compound  space group  system  functional  remark  computed smallest direct gap [eV]  lab value
CdCl4Pb  P2/m  -  PBE0  -  5.335  -
Bi5GaSe4Te5  P3m1  -  HSE06@PBE  -  0.917  -
Ca4PdO6  R-3c  -  HSE06@PBE  -  3.492  -
Sr2BiTaO6  R-3  +1% biaxial strain in the (0001) plane  PBEsol  -  2.265  -
spinel germanium nitride  -  -  HSE06@PBE  -  3.388  -
Al2AsP  P-4m2  -  PBE0@PBE  -  2.749  -
Li2NbO6Ta  P4/m  -  GW (G₀W₀@PBE)  -  3.498  -
GeO8Si2Sn  Pm  -  mBJ  -  4.000  -
α-MoO3  Pnma  +1% uniaxial strain along [100]  HSE06@PBE  -  4.244  MoO3 (orthorhombic alpha-MoO3, Pnma): smallest direct gap = 3.2 eV (nanostructure, diffuse reflectance spectroscopy)
HfO8Si3  C2  -  HSE06@PBE  -  6.901  -
ordered Ga0.25In0.75N  Pm  -  PBEsol  doubtful: the gap is so narrow that the bands may be crossed or inverted  0.036  -
Bi4IO4P  C2/m  +2% equibiaxial strain in (010), other strain components zero  PBEsol  -  0.340  -
bismuth antimonate  Cmmm  at 12 gigapascals  HSE06@PBE  -  3.158  -
Na3Bi2PS6  P-3m1  -  r2SCAN  -  0.694  -
ordered Cd0.8Hg0.2Se  I-4m2  +2% (100) biaxial strain  r2SCAN  -  0.469  -
Hg3PbSe2Te2  Cm  -  PBE  -  0.438  -
ordered PbSe0.875Te0.125  C2/m  +1% (100) biaxial strain  r2SCAN  -  0.581  -
cubic tin dioxide  Pa-3  +1% (111) biaxial strain  PBE0@PBE  -  2.402  unstrained SnO2 (P42/mnm): band gap = 3.64 eV
alpha-germanium monosulfide  -  -  PBE0  -  2.577  smallest direct gap = 1.7 eV (single crystal, 20 K, photoreflectance)
aluminum antimonide  -  -  HSE06  -  2.037  smallest direct gap = 2.22 eV (zincblende)
AsB3P2  P3m1  -  PBEsol  -  2.581  -
Sr2PdO3  Immm  -1% uniaxial strain along [001]  r2SCAN  -  0.858  -
InSSbTe2  -  sheet, fixed BiSbSTe2 cell  HSEsol  -  1.017  -
Al3Ga2N6Y  P3m1  +2% (11-20) biaxial strain  PBE  -  1.906  -